DFT results

HfTi3O8 (P2, No. 3), (001) in-plane biaxial strain of +3% by PBE (remark: doubtful) → effective mass of electrons 2.92 mₑ
WMoS4, sheet, +1.5% uniaxial strain in its plane, at right angles to a shortest lattice vector, other dimensions held by PBEsol → effective mass of electrons 0.38 mₑ
CsRbAg4I6 (Amm2), +2.4% uniaxial strain along [010] by PBEsol → effective mass of electrons 0.26 mₑ
SnGe5N8 (R-3m, No. 166) by LDA → effective mass of electrons 0.21 mₑ
LiNiO6Br (P312) by PBE → effective mass of electrons 1.69 mₑ
YSc2Ga3N6 (Cm, No. 8), keeping the YSc2In3N6 lattice by PBE → effective mass of electrons 0.21 mₑ
BaCaHf2O6 (P4/mmm, No. 123), keeping the BaCaTi2O6 lattice by mBJ → effective mass of electrons 0.52 mₑ
AlBN2 (P3m1, No. 156) by r2SCAN → effective mass of electrons 0.49 mₑ
4H-ZnS, (10-10) in-plane biaxial strain of -0.8% by PBEsol → effective mass of electrons 0.17 mₑ [lab value: unstrained ZnS (phase not stated): electron mass 0.28 m_e (at Γ)]
defect chalcopyrite CdGa2Se4, (001) in-plane biaxial strain of +1.5% by LDA → effective mass of electrons 0.12 mₑ [lab value: unstrained CdGa2Se4 (I-4): electron mass 0.14 m_e (single crystal, 13 K, analysis of measured exciton spectra)]
InGaO3 (C2/m, No. 12) by PBEsol → effective mass of electrons 0.18 mₑ
zincblende CuI, biaxially strained by +2% in the (111) plane, cell otherwise fixed by PBE → effective mass of electrons 0.15 mₑ [lab value: unstrained CuI (F-43m): electron mass 0.33 m_e]
Hf2TiO6 (P-3m1, No. 164) by optB88-vdW → effective mass of electrons 1.99 mₑ
WMo3O12 (Pm) by rVV10 → effective mass of electrons 0.92 mₑ
Zn4SSe2Te (P3m1, No. 156), (0001) in-plane biaxial strain of +0.8% by GLLB-SC → effective mass of electrons 0.14 mₑ
WMoSTe3 (P3m1, No. 156), (0001) in-plane biaxial strain of -1.2% by rev-vdW-DF2 (remark: doubtful) → effective mass of electrons 0.89 mₑ